Computed values

- tetragonal Li₃Cr₂Zn₃ (space group P4mm): DFT-PBE atomic volume 15.8 Å3/atom
- tetragonal SiGeO₄ (space group P-42₁m): MACE-MPA-0+D3(BJ) (machine-learned potential) atomic volume 8.7 Å3/atom
- tetragonal MnPdNi₆ (space group P4/mmm): DFT-r2SCAN formation enthalpy -0.08 eV per atom
- orthorhombic Pt₂GeSi (space group Pmn2₁), at 10 GPa: DFT-PBEsol atomic volume 14.8 Å3/atom
- trigonal Sn₂S₃Se (space group P3m1), +1% biaxial strain in the (0001) plane: PBE+D3(BJ) average electron effective mass 0.35 m_e
- cubic LiMn₃Ni₄O₁₂ (space group Im-3): DFT-r2SCAN net magnetic moment μ 0.70 Bohr magnetons per atom
- tetragonal Pb₂SeTe (space group P-4m2): DFT-PBEsol ρ 6.077 g/cm³, mean nearest-neighbour distance 2.978 Å, a-axis lattice constant 4.958 Å, c-axis lattice parameter 6.903 Å, mean Pb-site bond distance (CN = 4) 3.023 Å
- orthorhombic HfTiW₂Si₄ (space group Pmm2): DFT-r2SCAN DOS within ~0.2 eV of E_F 0.429 states/eV per atom
- hexagonal tungsten phosphide (space group P6₃/mmc): DFT-PBEsol atomic volume 17.5 Å3/atom; vs lab value: WP (Pnma): volume = 14.39 Å³/atom (diffraction)
- tetragonal NdSn₂Pb (space group P4/mmm): PET-OMat-S (machine-learned potential) wavenumber of the lowest-lying optical phonon at the Brillouin zone centre (negative if imaginary) 57.83 cm⁻¹
- tungsten ditelluride, two-dimensional structure: DFT-PBEsol electron affinity χ 2.94 eV
- monoclinic calcium carbide-III: r²SCAN+D4 (remark: doubtful: it includes the strain energy of another functional's geometry) energy relative to the R-3m phase -49.23 meV/atom
- In₃GaSe₃S, two-dimensional structure, -0.75% biaxial strain in its plane: DFT (LDA) average electron effective mass 0.19 m_e
- HfSiO4 (space group I41md): MACE-MPA-0+D3(BJ) (machine-learned potential) formation enthalpy -3.18 eV per atom; vs lab value: HfSiO4 (I41/amd): formation enthalpy = -2050 kJ/mol (powder, 298 K, drop solution calorimetry)
- cubic indium germanate, at 4 GPa: DFT-PBEsol reciprocal of the direction-averaged inverse hole effective mass 1.800 m_e
- hexagonal LaCuPb (space group P6₃/mmc): PBE+D3(BJ) (remark: doubtful) DOS within ~0.2 eV of E_F 0.275 states/eV per atom
- orthorhombic In₄P₃Sb (space group Amm2): SevenNet-l3i5 (machine-learned potential) bulk modulus B_0 46 GPa
- cubic PbRuO₃ (space group Pm-3m): DFT-PBEsol atomic volume 12.0 Å3/atom
- alpha-molybdenum disilicide (space group I4/mmm), +0.8% uniaxial strain along [110]: DFT-PBE a-axis lattice constant 3.229 Å, c-axis lattice parameter 7.864 Å, ρ 6.162 g/cm³, mean nearest-neighbour distance 2.601 Å, shortest Si–neighbor distance in the first coordination shell 2.593 Å, longest Si bond length in the first coordination shell 2.655 Å; vs lab value: unstrained MoSi2 (I4/mmm): density = 6.3 g/cm³ (theoretical (full) density); unstrained MoSi2 (α, tetragonal, I4/mmm): a = 3.206, c = 7.845 Å
- HfZrS₂Se₂, two-dimensional structure, +1% biaxial strain in its plane: optB88-vdW (remark: doubtful) electron affinity χ 5.33 eV
- trigonal Au₂CuIn (space group P3m1): DFT (LDA) DOS within ~0.2 eV of E_F 0.277 states/eV per atom, Fermi velocity averaged over the Fermi surface 8.710 10⁵ m/s
- trigonal Cd₃HgS₄ (space group P3m1), -2% uniaxial strain along [11-20]: DFT-r2SCAN atomic volume 25.5 Å3/atom
- orthorhombic NiMn (space group Amm2), at 10 GPa: r²SCAN+rVV10 net magnetic moment μ 0.00 Bohr magnetons per atom
- InGaNAs (space group P3m1), +1% biaxial strain in the (11-20) plane: DFT-r2SCAN atomic volume 19.2 Å3/atom
- Zr₃GeSSe₇, two-dimensional structure: DFT-r2SCAN calculated smallest direct gap 0.701 eV
- tetragonal Sn₂ZrTiO₄S₂ (space group I4mm): MACE-MPA-0 (machine-learned potential) atomic volume 17.5 Å3/atom
- trigonal Ga₅AlN₆ (space group P3m1), +1% uniaxial strain along [11-20]: MACE-MPA-0 (machine-learned potential) elastic strain energy 0.963 meV/atom, σ (uniaxial, tension positive) 2.680 GPa
- rock-salt BaSe (space group Fm-3m), +2.4% biaxial strain in the (001) plane, other dimensions held: GW (G0W0@PBE) calculated smallest direct gap 3.534 eV; vs lab value: unstrained BaSe (NaCl type, Fm-3m): smallest direct gap = 3.66 eV (single crystal, 2 K, direct gap at X point)
- monoclinic nickel monoaluminide (space group C2/m), -1% biaxial strain in the (010) plane: DFT-r2SCAN longest Ni bond length in the first coordination shell 2.728 Å, perpendicular strain ε_⊥ along the (010) normal 0.953 %
- hexagonal titanium carbide (space group P6₃/mmc): DFT-PBE formation enthalpy -0.64 eV per atom; vs lab value: TiC (Fm-3m): formation enthalpy = -186 kJ/mol (298 K, calorimetry)
- cubic indium(I) sulfide (space group Pn-3m): DFT-PBEsol atomic volume 41.3 Å3/atom
- orthorhombic NbWB₂ (space group Amm2): MACE-MPA-0 (machine-learned potential) formation enthalpy -0.61 eV per atom